Computed values

orthorhombic GaVMgO₄ (Imma, #74)
functional: BEEF-vdW
net magnetic moment μ: 0.29 Bohr magnetons per atom

Sr2FeO4 (I4/mmm), spins parallel
functional: DFT (PBEsol)
net magnetic moment μ: 0.45 Bohr magnetons per atom

tetragonal NiPt₂Fe (P4/mmm, #123), +1.5% (001) biaxial strain
functional: r2SCAN meta-GGA
net magnetic moment μ: 1.30 Bohr magnetons per atom

Ba2ReNiO6 (Fm-3m), on the lattice of Ba2UNiO6
functional: DFT (PBEsol)
net magnetic moment μ: 0.17 Bohr magnetons per atom
measured: unstrained Ba2ReNiO6 (Fm-3m): saturation moment per atom = 0.1 μB

orthorhombic CdTl₅Fe (Ama2, #40)
functional: GAM
net magnetic moment μ: 0.41 Bohr magnetons per atom

FeCo8 (I4/mmm), +1% uniaxial strain along [110]
functional: r2SCAN meta-GGA
net magnetic moment μ: 1.91 Bohr magnetons per atom

trigonal PtCo₂Fe₃ (P3̄m1, #164), in the Fe₃Co₂Ni lattice
functional: revTPSS
net magnetic moment μ: 2.08 Bohr magnetons per atom

rhombohedral Ni₃MnHf₂ (R3̄m, #166), ↑↑ spin arrangement
functional: DFT-LDA
net magnetic moment μ: 0.33 Bohr magnetons per atom